DFT-r2SCAN run on rock-salt strontium monosulfide finished: melting point = 2649 K [lab value: melting point = 2226 °C (cubic)]
DFT-r2SCAN run on hexagonal lanthanum trichloride (P6_3/m) finished: melting point = 882.4 K [lab value: melting point = 852 °C]
DFT-r2SCAN run on FeSi-type RuGe, at 8 GPa finished: melting point = 1883 K [lab value: RuGe (P213) at ambient pressure: melting point = 1778 K (differential thermal analysis)]
DFT-r2SCAN run on rock-salt lead monoselenide (Fm-3m), at 4 GPa finished: melting point = 1592 K [lab value: PbSe (halite, Fm-3m) at ambient pressure: melting point = 1340 K]
DFT-r2SCAN run on coloradoite (mercury(II) telluride) finished: melting point = 804.9 K [lab value: melting point = 943 K (handbook value)]
DFT-PBEsol run on ellisite (Tl3AsS3) finished: melting point = 620.0 K [lab value: melting point = 598 K (DTA and sealed-tube runs)]
DFT-PBEsol run on matlockite PbFCl finished: melting point = 694.9 K [lab value: melting point = 874 K (PbFCl type)]
DFT-r2SCAN run on rock-salt lithium chloride finished: melting point = 782.1 K [lab value: melting point = 606 °C]
DFT-r2SCAN run on LiBiS2 (R-3m) finished: melting point = 1126 K
DFT-PBEsol run on stannite copper cadmium tin selenide (I-42m) finished: melting point = 743.6 K [lab value: melting point = 795 °C, or 1068 K (incongruent)]
DFT-r2SCAN run on rock-salt rubidium iodide (Fm-3m) finished: melting point = 826.0 K [lab value: melting point = 911 K]
DFT-r2SCAN run on rock-salt CaS (Fm-3m), at 1.5 GPa finished: melting point = 2966 K [lab value: CaS (Fm-3m) at ambient pressure: melting point = 2450 °C (approximate value)]